Calculated properties

RS-DDH predicts that C7H11NO5 (space group P-1) (uniaxial strain ∥ [010]: +1%) has a calculated smallest direct gap of 5.606 eV. DD-PBE0 predicts that LaFBr2 (space group P6_3/mmc) (same cell size and shape as LaFI2) has a calculated smallest direct gap of 6.694 eV. HSE03 predicts that Mg4SnSiO8 (space group P3m1) (+1% uniaxial strain along [1-100]) has a calculated smallest direct gap of 4.499 eV. DD-RSH-CAM predicts that SrMgSn2O6 (space group R3) (same cell size and shape as MgCdSn2O6) has a calculated smallest direct gap of 5.995 eV. In experiments on BN (hexagonal (layered), P63/mmc), the smallest direct gap is 6.42 eV (film, 300 K, photocurrent excitation spectroscopy). MVS gives BN (space group R3m) a calculated smallest direct gap of 8.177 eV. In the lab, SiO2 (P42/mnm) shows an optical gap of 8.75 eV (single crystal, 290 K, optical absorption threshold). HSE06 predicts that pyrite-type SiO2 (space group Pa-3) has a calculated smallest direct gap of 6.647 eV. B1WC gives γ-CsPbI3 (space group Pnma) a calculated smallest direct gap of 3.330 eV. SCAN0 gives Al3AuO6 (space group P-1) a calculated smallest direct gap of 4.672 eV. CAM-B3LYP predicts that C28H14Cl2N4 (space group P-1) (remark: doubtful: the k-mesh, or the interpolation on it, may be too coarse) has a calculated smallest direct gap of 1.764 eV. GW (G0W0 from HSE06) gives In2Ga2B4AsP7 (space group P1) (P1 order with 17% unlike pairs) (remark: doubtful: a label or description may not fit the structure that was computed) a calculated smallest direct gap of 1.057 eV. r2SCAN+rVV10 gives Pb2SnSTeSe (space group Cmcm) a calculated smallest direct gap of 0.363 eV. HSEsol predicts that K3SeO4F (space group P-43m) (same cell size and shape as K3TeO4F) has a calculated smallest direct gap of 5.897 eV. rSCAN predicts that SnPb2STe2 (space group P-3m1) has a calculated smallest direct gap of 0.579 eV. r2SCAN predicts that Cd2Sn2PSb3 (space group C2) (remark: doubtful: the gap is so narrow that the bands may be crossed or inverted) has a calculated smallest direct gap of 0.017 eV. HSE06 predicts that Li2AgAsSeS3 (space group Cm) (+1.2% (100) biaxial strain) has a calculated smallest direct gap of 2.768 eV, an energy relative to the unstrained cell of 1.160 meV/atom and a mean in-plane stress, positive in tension of 0.785 GPa. r2SCAN gives K2SnAs2 (space group Ibam) (uniaxial strain ∥ [010]: -1.6%) a calculated smallest direct gap of 1.389 eV. Experiment gives unstrained SnS2 (CdI2 type, P-3m1) a smallest direct gap of 2.88 eV (single crystal, forbidden direct transitions, optical absorption). HSE06+D3 gives SnS2 (space group R-3m) (+2.4% axial strain along [1-100] at fixed cross-section) a calculated smallest direct gap of 2.351 eV, an energy relative to the unstrained cell of 5.210 meV/atom and a uniaxial stress, positive in tension of 2.916 GPa. DD-RSH-CAM predicts that SnSi5N8 (space group Pm) (applied [010]–[001] shear of +6.75%) (remark: doubtful: differences from other cells or methods may come from unequal k-meshes, smearings or other settings) has a calculated smallest direct gap of 5.628 eV. GW (G0W0 from HSE06) gives Cs2SiF6 (space group Fm-3m) a calculated smallest direct gap of 11.63 eV. sX-LDA gives Ga2Al3AsSb4 (space group Cm) (uniaxial strain ∥ [010]: -1%) a calculated smallest direct gap of 0.795 eV. optB88-vdW gives C3H9ClSn (space group P2_1/m) a calculated smallest direct gap of 4.669 eV. Experimentally, Li2BaSiSe4 (I-42m) has a band gap of 2.47 eV (tetragonal). HSEsol predicts that Li2BaSiSe4 (space group I-42m) has a calculated smallest direct gap of 2.764 eV. LDA predicts that CsRbCa2As2 (space group P4mm) has a calculated smallest direct gap of 1.313 eV. GLLB-SC gives C12H4P2Se2 (space group P-1) (P = 6 GPa) a calculated smallest direct gap of 0.541 eV.